First-principles data

formula, space group, case, functional, remark, computed smallest direct gap [eV], expt.
ordered GeS₀.₅Se₀.₅, P2₁/m, "ε = -2.4% along [100], all other strain components zero", HSE06@PBE, -, 1.474, "unstrained GeS0.5Se0.5 (alloy, Pnma): smallest direct gap 1.38 eV (polarised absorption and photoreflectance)"
KScHf₂O₆, Amm2, -, GW (G₀W₀@PBEsol), -, 6.081, -
Mg5Cd3S8, P-4, "+1% uniaxial strain along [100], other dimensions held", HSE06@PBE, -, 3.428, -
hexagonal WO₃, P6/mmm, -, LAK, -, 1.950, "WO3 (P21/c): smallest direct gap 3.5 eV (direct optical gap, photoelectrochemical)"
KZnF₃, Pm3̄m, constrained to the KCdF₃ lattice, MS2, -, 4.106, -
rock-salt BN, -, -, GW (G₀W₀@LDA), -, 6.798, "BN (hexagonal (layered), P63/mmc): smallest direct gap 6.42 eV (film, 300 K, photocurrent excitation spectroscopy)"
Ga₄PN₃, P4̄3m, at 5 GPa, r²SCANh, -, 0.671, -
ordered MoS₁.₅Se₀.₅, P3m1, "ε_[112̄0] = +1.2%, uniaxial", GLLB-SC, -, 1.510, -
HfSi₂N₄, R3m, -3% isotropic strain within the (112̄0) plane, HSE06@PBE, -, 3.422, -
phenacite-type Ge₃N₄, -, "+3% equibiaxial strain in (0001), other strain components zero", HSE06@PBE, -, 2.729, -
ZnTe, -, +1.6% isotropic strain within the (001) plane, PBE0@PBE, -, 2.740, unstrained ZnTe (F-43m): band gap 2.26 eV (bulk)
ZrS₂, P3̄m1, -1.5% isotropic strain within the (0001) plane, HSE06@PBE, -, 2.462, -
Zn₂SnSe₂Te, P3m1, at 1.5 GPa, PBEsol, doubtful: the gap is so narrow that the bands may be crossed or inverted, 0.530, -
GaAlSb2, P3m1, -, PBEsol, -, 0.199, -
BaSrZr₂O₆, Imm2, -, r²SCAN+rVV10, -, 4.110, -
wurtzite SiGe, P63mc, -1.2% biaxial strain in the (11-20) plane, PBE0, "doubtful: the step to a band edge, which was taken from another method's bands, may not hold here", 1.644, -